## Na3LiBrCl3 [Ima2]
HSE06@PBE results
calculated bandgap: 5.45 eV

## Fe2PtPd [I4/mmm]
DFT-PBE results
mean atomic volume: 14.1 Å³/atom

## InGeSbTe4 [I-4m2], at p = 6 GPa
DFT (r2SCAN) results
density of states N(E) averaged over approximately E_F ± 0.2 eV: 0.305 states/eV per atom

## BaSrZrHfO6 [Pmmm], at p = 5 GPa
DFT-PBEsol results
a: 4.103 angstrom
length of lattice vector b: 5.806 angstrom
c-axis length: 5.809 angstrom
density: 7.087 g/cm³
average nearest-neighbor distance: 2.216 angstrom
shortest Sr–X distance (X in the first shell): 2.883 angstrom

## titanium(IV) oxide [P3121], +0.5% axial strain in the [0001] direction
DFT (LDA) results
calculated bandgap: 3.22 eV
measured: unstrained TiO2 (I41/amd): band gap 3.4 eV

## hafnium titanate [Pmmm], -1.5% axial strain in the [010] direction
DFT-PBE results
mean atomic volume: 11.6 Å³/atom

## WMoTe4, freestanding sheet
HSE06@PBE results
conduction band minimum below the vacuum level: 3.20 eV

## RuNi3Si8 [P4/mmm]
SevenNet-l3i5 (machine-learned potential) results
lowest zone-center optical phonon frequency (negative if imaginary): 81.49 cm^-1

## CaZn3O4 [P3m1]
DFT-PBEsol results
B_0: 120 GPa

## cobalt monoaluminide [R-3m], (0001) in-plane biaxial strain of -2%
MACE-MPA-0 (machine-learned potential) results
strain energy: 10.00 meV atom⁻¹
mean biaxial stress (tension positive): -6.987 GPa

## Fe4Co3Ni [Pmm2], (010) in-plane biaxial strain of +1%
DFT-PBE results
density of states N(E) averaged over approximately E_F ± 0.2 eV: 0.988 states/eV per atom
spin polarisation in the vicinity of the Fermi level: -66.36 %
largest local magnetic moment (spin contribution): 2.584 Bohr magnetons

## Bi3TeSe2 [P-3m1], (0001) in-plane biaxial strain of -1.5%
PBE+D3(BJ) results
mean atomic volume: 30.0 Å³/atom